Simulation summary

| Crystal | Symmetry | Case | Theory | Remark | Result | experiment |
|---|---|---|---|---|---|---|
| TaNb$_{2}$S$_{6}$H$_{3}$ | #8 | - | PBEsol+DMFT | - | largest paramagnetic-state d-shell local moment at long times 0.064 μB; instantaneous d-shell moment (maximum over sites) 1.643 μB | - |
| Na$_{3}$Sr$_{3}$Zn$_{3}$BiAs$_{2}$ | #44 | - | hybrid DFT (HSE06) | doubtful: it includes the strain energy of another functional's geometry | mixing energy relative to NaSrZnBi and NaSrZnAs in the F$\bar{4}$3m structure -5.340 meV atom⁻¹ | - |
| Na$_{2}$LiTl$_{2}$Br$_{5}$ | #12 | - | HSEsol | - | electron effective mass m* 0.61 m_0 | - |
| BaHfN$_{2}$ | #129 | - | DFT-PBEsol | doubtful | static k value 33.2 | - |
| GeCu | P63/mmc | - | MS2 | - | density of electronic states g(E) within roughly 0.2 eV on either side of the Fermi level 0.331 states/eV per atom | - |
| SbAs3N4O4 | P1 | - | DFT (r2SCAN) | - | computed band-gap energy 2.58 eV | - |
| CeFeGe$_{3}$ | #107 | uniaxial [001] strain of +2% | rSCAN | - | volume 18.1 Å³/atom | - |
| NaRhS$_{2}$ | #164 | - | hybrid DFT (HSE06) | - | computed lowest direct bandgap 2.183 eV | - |
| EuInAlGe$_{2}$ | #156 | - | hybrid DFT (HSE06) | without LO-TO splitting | highest Γ-point phonon frequency 268 cm^-1 | - |
| Nb$_{2}$Al | #139 | - | PBEsol+SOC | - | lowest zone-centre optic mode frequency (negative when imaginary) 179.2 cm^-1 | - |
| ordered Ba$_{0.5}$Sr$_{0.5}$IBr | #31 | - | PET-OMat-S (machine-learned potential) | - | bulk modulus B$_{0}$ 25 GPa | - |
| Al$_{2}$NP | #156 | at a pressure of 7.5 GPa | DFT-PBEsol | - | computed band-gap energy 0.00 eV | - |
| CuSiO$_{3}$ | #51 | under uniaxial strain of +3% in the [010] direction, other dimensions fixed | r2SCAN+D3(BJ) | not the ground state | largest on-site spin moment 0.723 μB; E$_{strained}$ − E$_{unstrained}$ 11.62 meV atom⁻¹; uniaxial stress σ (positive in tension) 10.88 GPa | - |
| K$_{2}$MgSnS$_{4}$ | #121 | - | TM | - | electron effective mass m* 0.42 m_0 | - |
| Hf$_{2}$ZnN | #166 | +1.2% (0001) biaxial strain | hybrid DFT (HSE06) | - | lowest zone-centre optic mode frequency (negative when imaginary) 116.0 cm^-1 | - |
| Ti$_{2}$Ga$_{3}$N$_{5}$ | #44 | - | DFT-PBEsol | - | bulk modulus B$_{0}$ 189 GPa | - |
| β-cristobalite-type GeO2 | I-42d | +3% biaxial strain in the (001) plane, other dimensions held | GW (G0W0 from r2SCAN) | - | computed band-gap energy 6.85 eV | unstrained GeO2 (rutile, P42/mnm): band gap 4.68 eV (10 K, optical absorption) |
| Rb$_{2}$NaCaF$_{6}$ | #225 | at a pressure of 12 GPa | hybrid DFT (HSE06) | without LO-TO splitting | highest Γ-point phonon frequency 545 cm^-1 | - |
| MgIn$_{2}$GeN$_{4}$ | #121 | - | DFT-PBEsol | - | heat of formation -0.30 eV per atom | - |
| FeSi-type RuGe | - | uniaxial [001] strain of -2% | DFT-PBEsol | - | lowest zone-centre optic mode frequency (negative when imaginary) 114.0 cm^-1 | - |
| WNi$_{3}$In$_{2}$ | #123 | - | hybrid DFT (HSE06) | - | density of electronic states g(E) within roughly 0.2 eV on either side of the Fermi level 0.451 states/eV per atom; isotropic shear modulus μ (Hill approximation) 60.72 GPa; aggregate Young's modulus Y (VRH) 162.4 GPa; C$_{11}$ 221.9 GPa; C$_{12}$ 130.6 GPa; C$_{13}$ 147.8 GPa | - |
| InS | Pnnm | +0.5% biaxial strain in the (100) plane | DFT (r2SCAN) | - | lowest zone-centre optic mode frequency (negative when imaginary) 42.08 cm^-1; ⟨ε$_{∞}$⟩ 7.918; static refractive index n(0) averaged over directions 2.814 | - |
| cristobalite-type BAsO$_{4}$ | - | +2.4% (110) biaxial strain | DFT (r2SCAN) | - | computed band-gap energy 5.28 eV | - |
| LiTiRhSn | F-43m | - | DFT (LDA) | - | bulk modulus B$_{0}$ 153 GPa | - |
| ordered AgIn$_{0.5}$Ga$_{0.5}$F$_{3}$ | #12 | - | DFT-PBEsol | - | heat of formation -1.78 eV per atom | - |
| NaAgTe | #129 | - | BEEF-vdW | - | electron effective mass m* 0.09 m_0 | - |
| YTiNb$_{2}$Ge$_{2}$ | #99 | - | hybrid DFT (HSE06) | - | density of electronic states g(E) within roughly 0.2 eV on either side of the Fermi level 0.580 states/eV per atom | - |
| InBiO2 | R-3m | - | MACE-MPA-0 (machine-learned potential) | without LO-TO splitting | highest Γ-point phonon frequency 505 cm^-1 | - |
| AuAg$_{4}$ | #87 | at a pressure of 10 GPa | DFT (r2SCAN) | without LO-TO splitting | highest Γ-point phonon frequency 178 cm^-1 | - |
| ordered Cs$_{0.5}$K$_{0.5}$AlPb | #99 | lattice parameters set to CsKIn$_{2}$Pb$_{2}$ values | hybrid DFT (HSE06) | - | computed band-gap energy 0.00 eV | - |
| LaGe$_{5}$ | #71 | - | DFT (LDA) | without LO-TO splitting | highest Γ-point phonon frequency 213 cm^-1 | - |
| Ta$_{2}$WTiC$_{2}$ | #6 | - | DFT-PBEsol | - | volume 13.0 Å³/atom | - |